DFT results

[DFT-r2SCAN] tetragonal La2InGa2 (P4/mbm, #127): volume = 26.5 Å^3/atom
[DFT-r2SCAN] cubic LiMnGe (F-43m, #216): volume = 17.9 Å^3/atom
[r²SCAN+rVV10] CaSb2Te4 (P-1): B_0 = 28 GPa
[r²SCAN+rVV10] MgB3O3(OH)5·5H2O (P-1), (100) surface: surface energy σ = 0.42 J m-2
[DFT-r2SCAN] rhombohedral Ti4C3N (R-3m, #166): crystal density = 5.03 g/cc, formation energy with respect to competing phases = 6 meV per atom, cohesive energy of the solid = 7.04 eV/atom, DOS(E_F) = 0.18 per eV per atom
[DFT-r2SCAN] Ba3WN3 (P63/m): crystal density = 6.16 g/cc, formation energy with respect to competing phases = 34 meV per atom, cohesive energy of the solid = 5.01 eV/atom, DOS(E_F) = 0.14 per eV per atom
[r²SCAN+rVV10] epsilon-zinc dihydroxide: B_0 = 50 GPa
[DFT-r2SCAN] Sr2AuIn5 (Cmcm), (150) surface: surface energy σ = 0.65 J m-2
[PBEsol+DMFT at 600 K with a fixed double counting] tetragonal Pr2Mn3CoGe4 (P-4m2, #115), double counting: fixed, bands: pbesol, kelvin: 600 (remark: 4f levels left out): magnetic-ion contribution to the states at the poorer edge of the DMFT gap (0 if there is no gap or a wide band sets it) = 0.00 %
[DFT-HSE06] tetragonal GeTe2 (germanium ditelluride) (I-42d, #122): computed direct band gap = 1.59 eV
[DFT-HSE06] tetragonal Zn2SiO4 (zinc orthosilicate) (I-42d, #122): computed direct band gap = 4.81 eV [measured: Zn2SiO4 (willemite, R-3): band gap 5.4 eV]
[DFT-r2SCAN] tetragonal CdInAlTe4 (I-4, #82): shear modulus = 16 GPa, Young modulus = 40 GPa
[DFT-r2SCAN] orthorhombic CrWO4 (Cmmm, #65): shear modulus = 124 GPa, Young modulus = 318 GPa
[a learned potential, harmonic, on a structure that the potential relaxed and DFT didn't] cubic AlN (aluminium nitride) (F-43m, #216): wavenumber of the lowest-lying q = 0 optical phonon computed with an ML potential (negative for an unstable mode) = 669 cm^-1, ML-potential frequency of the top Gamma-point phonon excluding the LO shift = 669 cm^-1, minimum phonon frequency over cell-doubling q-points with a machine-learned interatomic potential (negative values denote imaginary frequencies) = 237 cm^-1, imaginary soft-mode frequency from an ML potential (most negative value, 0 if none) = 0 cm^-1, highest phonon wavenumber calculated with a machine-learning force field = 955 cm^-1, first moment of the normalised phonon DOS from a machine-learned potential = 537 cm^-1 [measured: AlN (F-43m): highest zone-centre phonon 646 cm⁻¹ (film, infrared spectroscopic ellipsometry)]
[rev-vdW-DF2] orthorhombic SiSe (silicon monoselenide) (Pnma, #62): crystal density = 4.13 g/cc, formation energy with respect to competing phases = 148 meV per atom, DOS(E_F) = 0.03 per eV per atom
[r²SCAN+rVV10] orthorhombic Sr2CdAs2 (Cmc21, #36): computed E_gap = 0.98 eV